Calculated properties

## orthorhombic AgF2
hybrid DFT (HSE06) results
calculated minimum vertical gap between the valence and conduction bands: 2.68 eV
experiment: band gap 2.2 eV (alpha-AgF2, ceramic, spectroscopic ellipsometry)